Q: What does DFT (PBE) give for Ga3AlSb4 (P3m1)?
A: The density is 4.991 g/cm³, the mean distance to the nearest neighbour is 2.690 Å, the lattice constant a is 4.386 Å, the lattice constant c is 14.44 Å and the mean distance from the Sb site to its 4 nearest neighbours is 2.693 Å.

Measurements on unstrained TiO2 (P42/mnm) find a volume of 10.41 Å³/atom (diffraction).
Q: What does MACE-MPA-0 (machine-learned potential) give for bronze-phase TiO2 (-1.2% biaxial strain in the (010) plane)?
A: The volume is 12.1 Å³/atom.

Q: What does HSE06@PBE give for CaCdBr4 (P2/m, no. 10)?
A: The calculated band gap is 4.13 eV.

Task: estimate the PET-OMAD-S (machine-learned potential) result for AuZn3 (R-3m, no. 166).
Answer: shear modulus (Hill average) 15.43 GPa, Young's modulus (Hill average) 44.01 GPa, elastic constant C11 118.0 GPa, elastic constant C12 107.0 GPa, elastic constant C13 58.28 GPa and elastic constant C33 210.3 GPa

Task: estimate the r2SCAN meta-GGA result for SnSiC2 (P3m1).
Answer: calculated smallest direct gap 2.311 eV

Q: What does MACE-MPA-0 (machine-learned potential) give for Co2IrNiAs2 (P-62m, no. 189) (+1% biaxial strain in the (0001) plane) (remark: doubtful: it relaxed to a cell whose proportions differ from the given one's by over 8%)?
A: The volume is 13.3 Å³/atom.

In experiments on CdMnTe2 (alloy, F-43m), the band gap is 2.1 eV (293 K, optical absorption edge).
Task: estimate the PBE0 result for CdMnTe2 (Pm, no. 6).
Answer: calculated band gap 2.80 eV

Q: What does DFT (PBE) give for ZrTi2Si2Ge (Cmmm)?
A: The density of states within about 0.2 eV of the Fermi level is 0.569 states/eV per atom.